First-principles data

Q: What does MACE-MPA-0 (machine-learned potential) give for K<sub>2</sub>AgBi (Cmcm, orthorhombic)?
A: The shear modulus (Hill average) is 9.06 GPa, the Young's modulus (Hill average) is 23.40 GPa, the Poisson's ratio (Hill average) is 0.291, the longitudinal speed of sound in a polycrystal is 2.622 km/s, the transverse speed of sound in a polycrystal is 1.423 km/s and the elastic Debye temperature is 142.3 K.

Task: estimate the MACE-MPA-0 (machine-learned potential) result for Co2AgCu2 (C2/m).
Answer: shear modulus (Hill average) 33.23 GPa, Young's modulus (Hill average) 91.74 GPa, Poisson's ratio (Hill average) 0.381, longitudinal speed of sound in a polycrystal 4.354 km/s, transverse speed of sound in a polycrystal 1.912 km/s and elastic Debye temperature 274.1 K

Task: estimate the PBE+D3(BJ) result for ordered MgI<sub>1.25</sub>Br<sub>0.75</sub> (Cm, monoclinic).
Answer: shear modulus (Hill average) 10.24 GPa, Young's modulus (Hill average) 25.77 GPa, highest zone-centre vibration of the computed cell 280.3 cm⁻¹, energy of mixing from MgBr2 and MgI2 in the P-3m1 structure 12.89 meV/atom and Poisson's ratio (Hill average) 0.259

Q: What does DFT (LDA) give for ordered CdSe<sub>0.75</sub>S<sub>0.25</sub> (P-43m, cubic)?
A: The shear modulus (Hill average) is 16.86 GPa, the Young's modulus (Hill average) is 46.11 GPa and the energy of mixing from CdS and CdSe in the F-43m structure is 3.724 meV/atom.

Task: estimate the PET-MAD-S 1.6 (machine-learned potential) result for Li<sub>4</sub>PH (I4<sub>1</sub>/a, tetragonal).
Answer: shear modulus (Hill average) 22.34 GPa, Young's modulus (Hill average) 52.95 GPa, elastic constant C11 45.47 GPa, elastic constant C12 18.46 GPa, elastic constant C13 12.47 GPa and elastic constant C33 78.74 GPa

Q: What does MACE-MPA-0 (machine-learned potential) give for ZnSiO<sub>3</sub> (C2/m, monoclinic)?
A: The shear modulus (Hill average) is 53.56 GPa, the Young's modulus (Hill average) is 145.0 GPa and the highest zone-centre vibration of the computed cell is 868.5 cm⁻¹.

Task: estimate the DFT-PBEsol result for cubic BaPbO3 (Pm-3m).
Answer: shear modulus (Hill average) 66.17 GPa, Young's modulus (Hill average) 165.9 GPa, elastic constant C11 226.4 GPa, elastic constant C12 55.23 GPa and elastic constant C44 55.68 GPa

Q: What does MACE-MPA-0+D3(BJ) (machine-learned potential) give for MoCrS<sub>2</sub>Se<sub>2</sub> (P3m1, trigonal)?
A: The shear modulus (Hill average) is 19.88 GPa, the Young's modulus (Hill average) is 52.57 GPa, the elastic constant C11 is 185.2 GPa, the elastic constant C12 is 51.53 GPa, the elastic constant C13 is 15.25 GPa and the elastic constant C33 is 39.38 GPa.

Task: estimate the SevenNet-0 (machine-learned potential) result for Cs3P2Br4Cl5 (P1).
Answer: shear modulus (Hill average) 2.41 GPa, Young's modulus (Hill average) 6.30 GPa, highest zone-centre vibration of the computed cell 418.8 cm⁻¹, energy of mixing from Cs3P2Cl9 and Cs3P2Br9 in the P-3m1 structure -13.86 meV/atom, Poisson's ratio (Hill average) 0.306 and longitudinal speed of sound in a polycrystal 1.673 km/s

Q: What does SevenNet-l3i5 (machine-learned potential) give for ZrTa<sub>2</sub>Si<sub>9</sub>C<sub>12</sub> (P31m, trigonal)?
A: The shear modulus (Hill average) is 89.32 GPa, the Young's modulus (Hill average) is 232.0 GPa, the highest zone-centre vibration of the computed cell is 821.0 cm⁻¹, the energy of mixing from TaSi3C4 and ZrSi3C4 in the P3m1 structure is -20.84 meV/atom, the Poisson's ratio (Hill average) is 0.299 and the longitudinal speed of sound in a polycrystal is 7.827 km/s.

Task: estimate the DFT-PBEsol result for SnPb<sub>3</sub>Se<sub>4</sub> (Pm-3m, cubic) (remark: doubtful).
Answer: shear modulus (Hill average) 29.72 GPa, Young's modulus (Hill average) 75.49 GPa, Poisson's ratio (Hill average) 0.270, longitudinal speed of sound in a polycrystal 3.467 km/s, transverse speed of sound in a polycrystal 1.946 km/s and elastic Debye temperature 212.5 K

Measurements on HfSiO4 (I41/amd) find a Young's modulus of 297 GPa (powder, nanoindentation).
Q: What does SevenNet-0 (machine-learned potential) give for hafnon (HfSiO<sub>4</sub>)?
A: The shear modulus (Hill average) is 98.83 GPa, the Young's modulus (Hill average) is 256.6 GPa, the elastic constant C11 is 386.9 GPa, the elastic constant C12 is 74.15 GPa, the elastic constant C13 is 138.3 GPa and the elastic constant C33 is 451.3 GPa.